Computed values

Crystal  Symmetry  Case  Method  Remark  Result  experimental value
ordered Cs0.5K0.5MgAs  P4mm, No. 99  -  r2SCAN  -  atomic volume 29.5 Å3/atom  -
Cd2Pb2S3Te  R3m  -  GW (G0W0 from r²SCAN)  -  calculated direct gap Eg,dir 1.644 eV  -
Lu2In2GaN5  R-3m, No. 166  -  PBEsol  -  orientationally averaged effective hole mass (harmonic average) 0.654 m₀; Voigt–Reuss–Hill shear modulus 81.84 GPa; polycrystalline Young's modulus (Hill) 214.3 GPa; elastic constant C11 335.5 GPa; elastic constant C12 136.2 GPa  -
In3Al4SbAs6  Cm, No. 8  -  HSEsol  -  atomic volume 25.3 Å3/atom  -
CsBeAs  P4/nmm  -  PBEsol  doubtful  static εr 14.2  -
Ca3MgSe4  Imm2, No. 44  -  HSE06  -  calculated band gap Eg 2.91 eV  -
ordered SrRu2GeAs0.5P0.5  Amm2, No. 38  -1% biaxial strain in the (100) plane  PBEsol  -  frequency of the lowest Γ-point optical mode (negative values denote imaginary frequencies) 112.1 1/cm  -
ordered AlP0.875As0.125  F-43m, No. 216  on the lattice of Ga8P7As  vdW-DF3-opt2  -  calculated direct gap Eg,dir 1.394 eV  -
CaBiO3  R3  at 5 GPa  SevenNet-0 (machine-learned potential)  -  atomic volume 14.6 Å3/atom  -
KInCl3  R3, No. 146  +1% biaxial strain in the (0001) plane  PBEsol  without LO-TO splitting  ω_max(Γ) 247 1/cm  -
fergusonite YTaO4  C2/c, No. 15  at 3 GPa  HSE06  -  lattice constant a 6.932 angstrom; lattice parameter b 10.87 angstrom; c 5.028 angstrom; crystallographic density Dx 7.700 g cm⁻³; mean NN distance 1.953 angstrom; minimum distance from O to its nearest neighbors 1.856 angstrom  YTaO4 (C2/c): b = 10.922 Å (powder X-ray diffraction, on the paper's own axes); YTaO4 (phase not stated) at ambient pressure: density 7.5 g/cm³ (Nb-activated phosphor)
Nb3Fe3Ni3InGa2  Imm2, No. 44  -  r2SCAN  -  avg. distance from In to its 8 NNs 2.672 angstrom  -
TaTiW8  P-1  -  PET-MAD-S 1.6 (machine-learned potential)  -  formation enthalpy -0.08 eV per atom  -
YLuO3  Pnma, No. 62  +1.5% biaxial strain in the (001) plane  HISS  -  calculated direct gap Eg,dir 6.905 eV  -
ordered Sn0.5Ge0.5S0.5Se1.5  P3m1, No. 156  -  rVV10  -  calculated band gap Eg 0.00 eV  -
Ti2CAs  R3m  -  HSE03  doubtful: it includes the strain energy of another functional's geometry  relative energy vs. the P63/mmc polymorph 59.37 meV atom⁻¹  -
Y3PdAl3Si2  P-62m, No. 189  -  r2SCAN  -  atomic volume 19.4 Å3/atom  -
Sr2Ag2SeTeF2  P4mm, No. 99  -  r2SCAN  without LO-TO splitting  ω_max(Γ) 275 1/cm  -
Cs2SF4Cl2  I4/m, No. 87  -  r2SCAN  -  calculated band gap Eg 2.36 eV  -
Mg6In2N  Fm-3m, No. 225  -  r2SCAN  -  lattice constant a 8.835 angstrom; crystallographic density Dx 3.751 g cm⁻³; mean NN distance 2.370 angstrom  -
Na2CuPS4  I-4, No. 82  -  TASK  -  electron effective mass m* 2.25 m₀  -
La4N2O3  C2/m, No. 12  -  DSH+SOC  -  calculated direct gap Eg,dir 3.354 eV  -
Ga2O3  R-3  at 6 GPa  PBEsol  -  calculated band gap Eg 2.98 eV  Ga2O3 (C2/m) at ambient pressure: band gap 4.8 eV
LaAlSn  P-6m2, No. 187  -  PET-OMat-S (machine-learned potential)  without LO-TO splitting  ω_max(Γ) 302 1/cm  -
ScBiO4  P2/c, No. 13  -  TPSS  -  calculated band gap Eg 1.26 eV  -
NiAu  P4/nmm, No. 129  at 6 GPa  PBEsol  -  frequency of the lowest Γ-point optical mode (negative values denote imaginary frequencies) 87.24 1/cm  -
Ga3Al3P2Bi4  P3m1  -  PBEsol  -  Voigt–Reuss–Hill shear modulus 22.20 GPa; polycrystalline Young's modulus (Hill) 57.99 GPa; elastic constant C11 77.67 GPa; elastic constant C12 38.77 GPa; elastic constant C13 28.19 GPa; elastic constant C33 104.4 GPa  -
ordered ScSBr0.5I0.5  Pmm2, No. 25  -  rVV10  -  bulk modulus K 28 GPa  -
ordered Sr0.5Ca0.5SnO3  Imm2, No. 44  -  r2SCAN  doubtful  orientationally averaged effective hole mass (harmonic average) 1.870 m₀  -
Ba3Mg2Cu2Bi4  P-3m1, No. 164  -  GW (G0W0 from r²SCAN)  -  calculated band gap Eg 0.30 eV  -
Sc2SbAsO6  R3m  +1.6% biaxial strain in the (10-10) plane, other dimensions held  PBEsol  without LO-TO splitting  ω_max(Γ) 723 1/cm  -
K2CdBr2Cl2  C2/m, No. 12  -  PBEsol+D3  doubtful: it includes the strain energy of another functional's geometry  formation enthalpy -1.64 eV per atom  -